Compound; Symmetry; Case; Theory; Remark; Result; measured
ordered ZnS0.6Se0.4; #8; +2% uniaxial strain parallel to [001]; r2SCAN; -; "maximum first-shell bond length around sulfur 2.369 Å; mean lateral strain ε_lat -0.461 %"; -
ordered CdS0.125Se0.375Te0.5; #12; -; PET-MAD-S 1.6 (machine-learned potential); -; V/N 25.1 Å³/atom; -
PbSi5C6; #157; -; r2SCAN; -; theoretical E_g (direct) 2.930 eV; -
Cs3BrI2; P4/mmm; -; PBEsol; -; ε(0) 8.1; -
NaMnH3; #221; -; r2SCAN; not the ground state; theoretical bandgap energy 1.47 eV; -
In3Al3P3Sb2As; #39; -; r2SCAN; -; ΔE_f -0.41 eV atom⁻¹; -
La3Al; #221; in the unit cell of La3In; r2SCAN; -; "mean nearest-neighbour distance 3.589 Å; mean distance between the aluminum site and the 12 closest atoms 3.589 Å"; -
MoSSe; -; sheet, +1% biaxial strain in its plane; PBE0@PBE; -; theoretical bandgap energy 2.73 eV; -
YH2F; #123; -; vdW-DF-C09; -; V/N 19.3 Å³/atom; -
B2 CoFe; Pm-3m; -; revPBE; -; "N(E) within ~0.2 eV of E_F 0.657 states/eV per atom; average Fermi velocity 3.705 10⁵ m/s; spin polarization near the Fermi level -53.89 %; maximum site-projected spin moment 2.846 μ_B"; ordered moment = 3 μB (B2, for Fe, ordered alloy, approximate value, polarised neutron diffraction)
EuGe2-type BaSi2; -; -; rSCAN; doubtful: it includes the strain energy of another functional's geometry; ΔE_f -0.39 eV atom⁻¹; BaSi2 (Pnma): formation enthalpy = -0.529 eV/atom (298 K)
Mo3Si5C8; #156; under biaxial strain of +1% in the (10-10) plane; optB86b-vdW; -; N(E) within ~0.4 eV of E_F 0.404 states/eV per atom; -
wurtzite CuH; -; under biaxial strain of -1% in the (10-10) plane; PBEsol; -; "energy difference ΔE with respect to the unstrained lattice 0.829 meV atom⁻¹; mean in-plane normal stress in the tension-positive convention -1.465 GPa"; -
Mg2AsCl; #160; biaxially strained by +3% in the (0001) plane, cell otherwise fixed; PBE+D3; -; "energy difference ΔE with respect to the unstrained lattice 16.37 meV atom⁻¹; mean in-plane normal stress in the tension-positive convention 2.998 GPa"; -
Sr2HfZrO6; P4/mmm; -; r2SCAN; -; theoretical bandgap energy 4.04 eV; -
Mg8S4Se3Te; P3m1; -; PET-OMat-S+D3(BJ) (machine-learned potential); -; V/N 24.8 Å³/atom; -
In3B5C; #38; -; rSCAN; -; theoretical bandgap energy 0.00 eV; -
YNbO4; #14; -; LDA; -; V/N 12.7 Å³/atom; YNbO4 (C2/c): volume = 12.22 Å³/atom (diffraction)
Al8Se7S; Cm; on the lattice of Ga8Se7S; PBE+D3(BJ); -; "mean nearest-neighbour distance 2.435 Å; mean distance between the aluminum site and the 4 closest atoms 2.471 Å"; -
ordered In0.5Ga0.5Sb; #156; -; PET-OMat-S+D3(BJ) (machine-learned potential); -; V/N 32.0 Å³/atom; -
WO2; #63; -; PBEsol; -; V/N 9.7 Å³/atom; WO2 (P21/c): volume = 11.09 Å³/atom (diffraction)
FeCo3; Pmm2; -2% biaxial strain in the (010) plane; PBE; -; "unit-cell edge length a 2.459 Å; b 4.162 Å; lattice constant c 4.226 Å; ρ 8.931 g cm⁻³; mean nearest-neighbour distance 2.438 Å; smallest first-neighbour distance of iron 2.444 Å"; -
ordered GeS0.5Se0.25Te0.25; #6; -; LDA; -; ΔE_f -0.23 eV atom⁻¹; -
Al3NP2; P3m1; -; PBE; doubtful: the gap is so narrow that the bands may be crossed or inverted; theoretical bandgap energy 0.10 eV; -
SnC; Pmma; -; r2SCAN; -; "ρ 6.010 g cm⁻³; mean nearest-neighbour distance 2.042 Å; unit-cell edge length a 3.129 Å; b 3.508 Å; lattice constant c 13.16 Å; average distance from the Sn site to the atoms in its nearest-neighbour shell 2.181 Å"; -
calcite (CaCO3); -; +1.5% [1-100]/[0001] shear strain; PBE; doubtful; effective mass of electrons 1.81 m0; -
BaPbAsI; #25; -; PBE; without LO-TO splitting; highest Γ-point phonon frequency 162 cm⁻¹; -
Hg2ZnTe3; #5; +1% [100] uniaxial strain, lateral dimensions fixed; PBE; without LO-TO splitting; highest Γ-point phonon frequency 180 cm⁻¹; -
SnSi2Ge3; #119; -; PBE; -; ΔE_f 0.07 eV atom⁻¹; -
RuNiAl2; I4/mmm; -; PBEsol; -; V/N 12.5 Å³/atom; -
β-Sn3N4; -; -; PBE; doubtful; "c44 33.42 GPa; Poisson's ratio ν_H in the Hill approximation 0.353; H_V (empirical estimate) 5.204 GPa; longitudinal sound velocity v_l (polycrystalline) 5.165 km/s; speed of sound (shear waves, polycrystal) 2.460 km/s; Debye temperature (elastic) 319.3 K"; Sn3N4 (γ, spinel, Fd-3m): Vickers hardness = 11 GPa
Al2S3; #167; -; SevenNet-l3i5 (machine-learned potential); -; wavenumber of the lowest-lying optical phonon at the Brillouin zone centre (negative if imaginary) 161.8 cm⁻¹; -